First-principles data

tetragonal Sc$_{3}$GaN$_{4}$ (I4/mmm), P = 2.5 GPa by PBEsol (remark: without LO-TO splitting) -> highest phonon wavenumber at q = 0 (without LO–TO splitting) 566 cm^-1
hexagonal ScInSe$_{2}$ (P6$_{3}$/mmc), (0001) biaxial strain, ε = +2% by HSE06 (remark: without LO-TO splitting) -> highest phonon wavenumber at q = 0 (without LO–TO splitting) 288 cm^-1
cubic Ca$_{6}$InGaO$_{2}$ (Fm-3m), P = 2 GPa by PBEsol (remark: without LO-TO splitting) -> highest phonon wavenumber at q = 0 (without LO–TO splitting) 349 cm^-1
tetragonal TiMoCu$_{2}$Ge$_{4}$ (P4mm) by PBEsol (remark: without LO-TO splitting) -> highest phonon wavenumber at q = 0 (without LO–TO splitting) 282 cm^-1
rhombohedral AlB$_{4}$P$_{3}$As$_{2}$ (R3m), P = 1.5 GPa by PET-OMAD-S (machine-learned potential) (remark: without LO-TO splitting) -> highest phonon wavenumber at q = 0 (without LO–TO splitting) 760 cm^-1
monoclinic Cu$_{2}$HgSnSTe$_{2}$Se (Cm) by PET-OMat-S (machine-learned potential) (remark: without LO-TO splitting) -> highest phonon wavenumber at q = 0 (without LO–TO splitting) 271 cm^-1
tetragonal Mn$_{3}$FeRh$_{2}$ (P4/mmm) by SevenNet-0 (machine-learned potential) (remark: without LO-TO splitting) -> highest phonon wavenumber at q = 0 (without LO–TO splitting) 322 cm^-1
monoclinic HfO2 (P21/c), at 4 GPa by r2SCAN (remark: without LO-TO splitting) -> highest phonon wavenumber at q = 0 (without LO–TO splitting) 779 cm^-1 [experiment: HfO2 (P21/c) at ambient pressure: highest zone-centre phonon 773 cm⁻¹ (Raman scattering)]
rhombohedral MgLa$_{2}$HfO$_{6}$ (R-3) by HSEsol (remark: without LO-TO splitting) -> highest phonon wavenumber at q = 0 (without LO–TO splitting) 738 cm^-1
monoclinic Na$_{2}$MgZrSe$_{4}$ (P2/m), (010) biaxial strain, ε = +0.5% by PBEsol (remark: without LO-TO splitting) -> highest phonon wavenumber at q = 0 (without LO–TO splitting) 271 cm^-1
CuO (F-43m), +2.4% uniaxial strain along [110] by r2SCAN (remark: without LO-TO splitting) -> highest phonon wavenumber at q = 0 (without LO–TO splitting) 322 cm^-1 [experiment: unstrained CuO (monoclinic (tenorite), C2/c): highest zone-centre phonon 625 cm⁻¹ (powder, 300 K, Raman spectroscopy)]
MgBiSbF12 (P1), +3% biaxial strain in the (001) plane by HSE06+D3(BJ) (remark: without LO-TO splitting) -> highest phonon wavenumber at q = 0 (without LO–TO splitting) 705 cm^-1
hexagonal KAgF$_{2}$ (P6$_{3}$/mmc), (11-20) biaxial strain, ε = -1.5% by PBEsol (remark: without LO-TO splitting) -> highest phonon wavenumber at q = 0 (without LO–TO splitting) 344 cm^-1
cubic Co$_{3}$Ni (Pm-3m) by MEAM (force field) (remark: without LO-TO splitting) -> highest phonon wavenumber at q = 0 (without LO–TO splitting) 280 cm^-1
triclinic Bi$_{4}$O$_{7}$ (P-1), (100) in-plane biaxial strain of +3%, no out-of-plane cell relaxation by r2SCAN (remark: without LO-TO splitting) -> highest phonon wavenumber at q = 0 (without LO–TO splitting) 623 cm^-1
orthorhombic Pt$_{3}$Au$_{6}$ZnHg$_{2}$ (Cmm2), (100) biaxial strain, ε = -1% by PBEsol (remark: without LO-TO splitting) -> highest phonon wavenumber at q = 0 (without LO–TO splitting) 166 cm^-1